Within PET-OMat-S (machine-learned potential), Co2PtTi3 (space group #123) is found to have a Voigt–Reuss–Hill shear modulus of 51.66 GPa, an E_Hill of 140.8 GPa, a C11 of 227.9 GPa, a C12 of 124.1 GPa, a C13 of 146.8 GPa and a C33 of 257.0 GPa.

Within PET-OMAD-S (machine-learned potential), PdLa2Mg2 (space group #139) (at the lattice parameters of Mg2Sc2Pd) is found to have a lowest Γ-point phonon frequency excluding acoustic modes (imaginary reported as negative) of 73.06 cm⁻¹.

ZrHf2Sc9 (space group #71) (uniaxial [010] strain of -2.25%) was studied in SevenNet-0 (machine-learned potential), where its volume per atom equals 23.6 Å^3/atom.

Al5Mg (space group #187) was studied in DFT-r2SCAN, where its electronic density of states near the Fermi level (within about 0.2 eV) equals 0.388 states/eV per atom, its free-carrier plasma energy averaged over all directions equals 9.457 eV, its free-carrier plasma energy in the ab plane equals 9.575 eV, its intraband plasma frequency ωp (E ∥ c) equals 9.217 eV, its product of resistivity and electron mean free path, averaged over directions equals 7.340 10⁻¹⁶ Ω m² and its ab-plane ρ × λ equals 6.923 10⁻¹⁶ Ω m².

Within DFT-HSE06, CuPtLa2N (space group #123) is found to have a formation enthalpy of -0.90 eV atom⁻¹.

Within optB86b-vdW, Li2SiF6 (space group #162) is found to have a calculated band-gap energy of 8.81 eV.

Within DFT-HSE06, SnRh (space group #198) is found to have a calculated band-gap energy of 0.00 eV.

Within DFT-r2SCAN, AlZr4Sc (space group #65) is found to have a lowest Γ-point phonon frequency excluding acoustic modes (imaginary reported as negative) of 91.64 cm⁻¹.

Within evGW0@r2SCAN, Sr5AsP7 (space group #8) is found to have a calculated band-gap energy of 2.03 eV.

HfZnS3 (space group #167) was studied in DFT (LDA), where its volume per atom equals 19.6 Å^3/atom.

Within r2SCAN+rVV10, rock-salt HgO (space group #225) (remark: doubtful: it includes the strain energy of another functional's geometry) is found to have an energy per atom referenced to the P3221 structure of 111.7 meV/atom.

Fe2RuIrSr2Ge4 (space group #21) was studied in MACE-MPA-0 (machine-learned potential), where its Voigt–Reuss–Hill shear modulus equals 39.76 GPa, its E_Hill equals 100.5 GPa, its highest zone-center phonon frequency of the computed cell equals 237.8 cm⁻¹, its mixing enthalpy with respect to I-4m2 SrRuFeGe2 and I-4m2 SrIrFeGe2 equals 2.331 meV/atom, its Poisson's ratio (Hill) equals 0.264 and its longitudinal acoustic velocity (polycrystalline average) equals 4.059 km s⁻¹.

Within DFT-PBEsol, AgSrTeCl (space group #129) (remark: doubtful: two programs disagree under PBEsol) is found to have a S-wave velocity of the polycrystalline material of 1.373 km s⁻¹ and a Debye temperature from elastic wave velocities of 156.8 K.

Within DFT-PBEsol, Cd5ZnS4Se2 (space group P3m1) is found to have a B0 of 59 GPa.

RhSrGe3 (space group #107) (at a pressure of 7.5 GPa) was studied in r2SCAN+SOC, where its volume per atom equals 18.7 Å^3/atom.

Within PET-OMAD-S (machine-learned potential), Al2MgO4 (space group #63) is found to have a volume per atom of 8.6 Å^3/atom. Measurements on Al2MgO4 (Fd-3m) find a volume of 9.87 Å³/atom (diffraction).

GeO2 (space group #33) (uniaxial [100] strain of +1%) was studied in DFT-r2SCAN, where its volume per atom equals 15.5 Å^3/atom. As measured, unstrained GeO2 (P42/mnm) has a volume of 9.20 Å³/atom (diffraction).

Within RPA@r2SCAN, gamma-HAlO2 (space group #36) is found to have a formation enthalpy of -2.54 eV atom⁻¹. Measurements on it find a formation enthalpy of -996.1 kJ/mol (calorimetry).

Within rVV10, GeBi2Se4 (space group #166) (at a pressure of 1.5 GPa) is found to have a volume per atom of 27.3 Å^3/atom.

In3Hg2CdSb3O3 (space group #8) was studied in MACE-MPA-0 (machine-learned potential), where its volume per atom equals 30.1 Å^3/atom.

Within PBE0, Sr2AsBr (space group #166) (+3.6% biaxial strain in (0001), no Poisson relaxation) is found to have a calculated band-gap energy of 2.65 eV.

VMnInBr6 (space group #149) was studied in DFT-r2SCAN (remark: without LO-TO splitting), where its top zone-centre optical mode equals 219 cm⁻¹.

Within PET-MAD-S 1.6 (machine-learned potential), Pt2InTe3 (space group #164) is found to have a volume per atom of 24.8 Å^3/atom.

Within PET-MAD-S 1.6 (machine-learned potential), Mo5Hf (space group #123) (remark: without LO-TO splitting) is found to have a top zone-centre optical mode of 242 cm⁻¹.